First-principles data

SnSiS2Se2 in C2, +3% biaxial strain in the (001) plane by CHGNet 0.3.0 (machine-learned potential) -> volume 28 Å³ per atom
hcp Zn in P6_3/mmc, -1% uniaxial strain along [0001] by r²SCAN (remark: without LO-TO splitting) -> ω_max(Γ) 154 1/cm; vs experimental value: unstrained Zn (hcp, P63/mmc): highest zone-centre phonon 4.57 THz, or 152 cm⁻¹ (80 K, Γ3+ mode)
RbBe2BO3F2 in R32, on the lattice of CsBe2BO3F2 by GGA-PBE -> calculated lowest direct bandgap 5.732 eV; vs experimental value: unstrained RbBe2BO3F2 (R32): optical gap 8.18 eV (UV absorption edge)
InGaAl4P6 in C222, +1.5% uniaxial strain along [010], other dimensions held by WC -> hole conductivity effective mass (directional harmonic mean) 0.291 m₀
YSc3AlN5 in Cm by GGA-PBEsol -> volume 11 Å³ per atom
ZrTiO4 in I-4m2, +3% uniaxial strain along [001] by GGA-PBE (remark: doubtful) -> CBM effective mass 0.85 m₀
In2Sn2O7 in Fd-3m, at 6 GPa by r²SCAN -> volume 12 Å³ per atom
RhCoAs in Pnma by MACE-MPA-0 (machine-learned potential) -> volume 13 Å³ per atom; vs experimental value: volume 12.99 Å³/atom (diffraction)
trigonal Se in P3221 by GGA-PBE (remark: doubtful) -> speed of sound (longitudinal, polycrystalline) 2.086 km s⁻¹, elastic Debye temperature θD 133.4 K; vs experimental value: longitudinal speed of sound 3350 m/s (293 K), Debye temperature 151.9 K (hexagonal, from elastic constants, from measured room-temperature elastic constants)
TiNiSi in F-43m by HSE -> calculated lowest direct bandgap 1.782 eV
Ni in Fm-3m, spins ferromagnetic by DFT-LDA -> net magnetic moment μ 0.6 μB/atom; vs experimental value: Ni (Fm-3m): saturation moment per atom 0.616 μB (near 0 K)
Mo3InTe3 in P6_3/m, +1% uniaxial strain along [11-20] by PET-OMAD-S (machine-learned potential) (remark: without LO-TO splitting) -> ω_max(Γ) 267 1/cm
Nb7Ni6 in R-3m, +2% biaxial strain in the (0001) plane by GGA-PBE -> relative change in the (0001) interplanar spacing -1.526 %
Ge2SSe in Pmn2_1 by HSE06@PBE -> calculated lowest direct bandgap 1.723 eV; vs experimental value: Ge2SSe (alloy, Pnma): smallest direct gap 1.38 eV (polarised absorption and photoreflectance)
TaW in Cmmm, on the lattice of HfW by PET-OMat-S (machine-learned potential) -> bulk modulus 185 GPa
LiInO2 in I41/amd, +2% uniaxial strain along [001] by PET-OMAD-S (machine-learned potential) -> volume 11 Å³ per atom
Co2PdNi in R-3m, -1% biaxial strain in the (0001) plane by MACE-MPA-0 (machine-learned potential) -> ΔE vs. the undeformed cell 3.110 meV atom⁻¹, mean biaxial stress (tension positive) -4.162 GPa
Ca2Zn3O5 in R3m by MACE-MPA-0 (machine-learned potential) -> elastic modulus C44 8.37 GPa, isotropic Poisson ratio (VRH) 0.404, speed of sound (longitudinal, polycrystalline) 5.432 km s⁻¹, transverse sound velocity vt of the polycrystalline aggregate 2.185 km s⁻¹, elastic Debye temperature θD 301.2 K
AgCu2Sb in P3m1 by PET-MAD-S 1.6 (machine-learned potential) -> G_Hill 11.90 GPa, E_Hill 34.08 GPa, elastic modulus C11 116.7 GPa, elastic modulus C12 93.27 GPa, elastic modulus C13 61.80 GPa, elastic modulus C33 96.55 GPa
rock-salt SrO, +2% uniaxial strain along [001] by GGA-PBEsol -> calculated energy gap 3.1 eV; vs experimental value: unstrained SrO (rocksalt, Fm-3m): band gap 6.1 eV (powder, O K-edge XES and XAS)
In4TeSe2S in P3m1 by r2SCAN+D3(BJ) -> hole conductivity effective mass (directional harmonic mean) 0.203 m₀
Hf3TiAl2C2 in P3m1, +0.75% biaxial strain in the (10-10) plane by PET-MAD-S 1.6 (machine-learned potential) -> ΔE vs. the undeformed cell 1.676 meV atom⁻¹, mean biaxial stress (tension positive) 2.295 GPa
Na2PtO2 in Immm, +2.4% biaxial strain in the (001) plane, other dimensions held by TPSS (remark: doubtful) -> hole conductivity effective mass (directional harmonic mean) 2.340 m₀
SrSnTi2O6 in P4mm by GGA-PBEsol -> volume 12 Å³ per atom